Q: What does GGA-PBEsol give for the neutral point defect P_Ga in ordered Ga0.5Al0.5P in #122 (32-atom simulation cell)?
A: The average outward relaxation of the first-neighbor shell around the defect is -0.007 Å and the maximum host-atom displacement is 0.049 Å.

Q: What does r2SCAN+rVV10 give for the neutral point defect V_In in InGa2AlO6 in #146 (supercell size: 40 atoms, reference: pure elements) (remark: doubtful: it includes the strain energy of another functional's geometry)?
A: The energy of formation is 8.72 eV.

Q: What does SevenNet-0 (machine-learned potential) give for the point defect Cd_Ga (site 2 of 2) in Ga2AlAs3 in #186 (site fraction 1/12)?
A: The energy of substitution is 0.61 eV.

Task: estimate the PBE+D3 result for the point defect Al_Mg in MgCd2ZnSe4 in #82 (site fraction 1/4).
Answer: calculated largest energy gap near the Fermi level 0.999 eV and calculated ε(lowest unoccupied) − ε(highest occupied) 0.000 eV

Q: What does DFT-LDA give for the neutral point defect V_C (site 1 of 2) in Zr2CN in #164 (supercell size: 36 atoms, reference: pure elements) (remark: doubtful: it includes the strain energy of another functional's geometry)?
A: The energy of formation is 1.29 eV.

Task: estimate the WC result for MnNbO4 in Cmmm.
Answer: calculated largest energy gap near the Fermi level 0.218 eV and calculated ε(lowest unoccupied) − ε(highest occupied) 0.218 eV

Q: What does GGA-PBEsol give for the point defect Cr_W in WMo2C3 in #187 (site fraction 1/4)?
A: The density of states N(E) averaged over approximately EF ± 0.4 eV is 0.218 states/eV per atom.

Q: What does HSE give for the (010) facet of In2AlPSb2 in #8 (film 4.4 angstroms in thickness)?
A: The VBM depth below vacuum is 5.53 eV.

Q: What does PET-MAD-S 1.6 (machine-learned potential) give for Ag2CuSn in P21/m?
A: The VRH shear modulus G is 21.48 GPa and the Hill-averaged Young's modulus is 59.55 GPa.

Q: What does GGA-PBEsol give for LaCrGe3 in #194?
A: The volume is 18.4 Å3/atom.
Experiment gives it a volume of 19.20 Å³/atom (295 K, diffraction).

Task: estimate the HSE result for the (11-20) facet of ordered Mg0.5Zn0.5O in #156 (film 4.9 angstroms in thickness).
Answer: calculated Eg 3.76 eV
Experimentally, Mg0.5Zn0.5O (alloy) has a band gap of 4.5 eV (film).

Task: estimate the rev-vdW-DF2 result for a (110) film of TiFe (about 8 Å thick, with Os for the outermost Fe).
Answer: density of states N(E) averaged over approximately EF ± 0.2 eV 0.826 states/eV per atom

Q: What does GGA-PBEsol give for Pt2BiP3 in P21?
A: The energy of mixing ΔE_mix (reference states: PtP2 and PtBi2, both in space group Pa-3) is 190.0 meV/atom.

Task: estimate the DFT-LDA result for the (11-20) surface of Ge5Si2C in P3m1 (5.6 Å film).
Answer: nearest-neighbor distance averaged over all atoms 2.206 Å, slab thickness between the outermost nuclei 4.721 Å and closest atom–atom distance 1.521 Å

Q: What does SCAN give for the (110) facet of zinc-blende AlSb (film 8.7 angstroms in thickness) (remark: doubtful: it includes the strain energy of another functional's geometry)?
A: The specific surface energy is 0.68 J/m2.

Task: estimate the GGA-PBEsol result for the (100) facet of ordered Ga0.2Al0.8Sb in #44 (film 4.3 angstroms in thickness).
Answer: calculated Eg 1.31 eV
Experiment gives Ga0.2Al0.8Sb (alloy, F-43m) a band gap of 1.49 eV (300 K, cast ingot, p-type 8.6e17 to 2.8e18 cm-3, optical).

Q: What does HSE06@PBE give for the neutral point defect V_Cl (site 2 of 4) in KAuCl4 in #14 (24-atom simulation cell) (remark: doubtful)?
A: The calculated ε(lowest unoccupied) − ε(highest occupied) is 1.855 eV, the cell spin magnetic moment is 1 Bohr magnetons and the maximum site-projected spin moment is 0.374 Bohr magnetons.

Task: estimate the GGA-PBE result for Hg4TeSe3 in P-43m.
Answer: calculated Eg 0.00 eV

Q: What does GGA-PBEsol give for the (100) facet of Ti2Mo2CN in #119 (film 8.4 angstroms in thickness)?
A: The nearest-neighbor distance averaged over all atoms is 2.010 Å, the slab thickness between the outermost nuclei is 6.715 Å and the closest atom–atom distance is 1.966 Å.

Task: estimate the PBE+D3(BJ) result for ordered AlP0.5As0.5 in #115.
Answer: calculated largest energy gap near the Fermi level 1.210 eV and calculated ε(lowest unoccupied) − ε(highest occupied) 1.210 eV

Task: estimate the revTPSS result for PbSnCl4 in #31 (remark: doubtful).
Answer: directional harmonic mean hole mass ⟨1/mh*⟩⁻¹ 2.774 m_e

Task: estimate the revPBE+D3(BJ) result for the (010) facet of CaCdS2O8 in #38 (film 10.4 angstroms in thickness).
Answer: electron affinity 3.61 eV

Task: estimate the DFT-LDA result for the (010) facet of thenardite-type Ag2SO4 (film 14.2 angstroms in thickness).
Answer: electron affinity 5.09 eV

Task: estimate the GGA-PBE result for the point defect B_C in monoclinic Na2CO3 (site fraction 1/8).
Answer: cell spin magnetic moment 0.997 Bohr magnetons and maximum site-projected spin moment 0.185 Bohr magnetons

Q: What does PBEsol+D3(BJ) give for the point defect Sb_Zn in InGaZnO4 in #160 (site fraction 1/4) (remark: doubtful: it includes the strain energy of another functional's geometry)?
A: The energy of substitution is 2.60 eV.

Q: What does GGA-PBE give for the neutral point defect As_P in CuPt-ordered InP0.5As0.5 (supercell size: 28 atoms, reference: pure elements)?
A: The energy of formation is 0.00 eV.

Q: What does GGA-PBEsol give for the (110) facet of ScGa in #221 (film 14.2 angstroms in thickness)?
A: The density of states N(E) averaged over approximately EF ± 0.2 eV is 0.686 states/eV per atom.

Q: What does GGA-PBEsol give for the (10-10) facet of HfNi2Sb in #194 (film 10.8 angstroms in thickness)?
A: The specific surface energy is 2.30 J/m2.

Q: What does PBE+D3(BJ) give for TiZrNTe2 in #160?
A: The heat of formation is -1.09 eV atom⁻¹.

Q: What does GGA-PBE give for the neutral point defect V_Si (site 2 of 2) in NbSiC2 in #156 (supercell size: 32 atoms, reference: pure elements) (remark: doubtful: it includes the strain energy of another functional's geometry)?
A: The energy of formation is 5.69 eV.

Q: What does DFT-LDA give for the point defect Pd_Co in CoSi2 in #166 (doped at 1 in 8, biaxially strained by -1% in the (111) plane)?
A: The density of states N(E) averaged over approximately EF ± 0.4 eV is 0.314 states/eV per atom.

Task: estimate the GGA-PBE result for ordered NbAs0.5P0.5 in #7 (remark: doubtful: it includes the strain energy of another functional's geometry).
Answer: heat of formation -0.84 eV atom⁻¹